Pd₆CuAl₂ (Fmmm)
functional: DFT-r2SCAN
theoretical band gap: 0.00 eV

Hf₄AuZnN₂(11-20) (P-6m2), 6.4 Å thick film
functional: DFT-HSE06
theoretical band gap: 0.00 eV

CsAlSe₂ (Ama2)
functional: DFT-HSE06
theoretical band gap: 3.62 eV

ScZrP₂ (R-3m)
functional: OFR2
theoretical band gap: 0.00 eV

In₅P₄Sb(100) (Imm2), 8.5 Å thick film
functional: DFT (LDA)
theoretical band gap: 1.13 eV

MgZn₂O₃(010) (Pmn2₁), 9.6 Å thick film
functional: DFT-HSE06
theoretical band gap: 3.04 eV
experimental value: MgZn2O3 (alloy, P63mc): band gap 3.99 eV (film, optical transmission)

Pt₂Zn₄AlSi(11-20) (P-6m2), 4.2 Å thick film
functional: DFT-HSE06
theoretical band gap: 0.00 eV

Pt₇SnSb₂(100) (I4/mmm), 7.9 Å thick film
functional: HSEsol
theoretical band gap: 0.00 eV

TiNb2Ge (Cmcm)
functional: HSE12s
theoretical band gap: 0.00 eV

ZnIn8 (I4/mmm), (100) surface, 9.9 Å film
functional: DFT-r2SCAN
theoretical band gap: 0.00 eV

MgF₂, thin film exposing the (110) face, ≈10-Å-thick layer
functional: HISS
theoretical band gap: 9.25 eV

Ti₂Mo₆Al(100) (C2/m), 12.1 Å thick film
functional: DFT-r2SCAN
theoretical band gap: 0.00 eV

LaIr₂Al₂(100) (P4/nmm), 6.4 Å thick film
functional: MS-B86bl
theoretical band gap: 0.00 eV

RuAgO₄(010) (P-1), 4.8 Å thick film
functional: DFT-r2SCAN
theoretical band gap: 0.00 eV

HfZrTi6Mn4 (I4/mmm)
functional: AM05
theoretical band gap: 0.00 eV

Co₂GaGe₂(0001) (P-3m1), 9.4 Å thick film
functional: DFT-PBEsol
theoretical band gap: 0.00 eV

NaBa₂RuO₆(110) (Fm-3m), 5.8 Å thick film
functional: DFT-r2SCAN
theoretical band gap: 0.18 eV

FrGaSSe (P-1), (110) surface, 10.6 Å film
functional: DFT-r2SCAN
theoretical band gap: 2.97 eV

Fr₂NbSeBr₅(100) (I4mm), 3.8 Å thick film
functional: DFT-r2SCAN
theoretical band gap: 1.82 eV

Ca₃Pd₂(101) (P4/mbm), 14.5 Å thick film
functional: HISS
theoretical band gap: 0.00 eV

InB₃N₄(11-20) (P3m1), 5.5 Å thick film
functional: HSE12s
remark: doubtful: the cells may differ in a second way, such as a distortion that only some of them made, so their differences needn't come from the stated change
theoretical band gap: 2.00 eV

AgAlSe₂(101) (P4₂/m), 17.2 Å thick film
functional: HSEsol
theoretical band gap: 3.41 eV
experimental value: bulk AgAlSe2 (I-42d): band gap 2.55 eV

TaNbW₂Co₆Ni₆ (Imm2)
functional: SG4
theoretical band gap: 0.00 eV

La₄PdAg₃ (P4/mmm)
functional: DFT-HSE06
theoretical band gap: 0.00 eV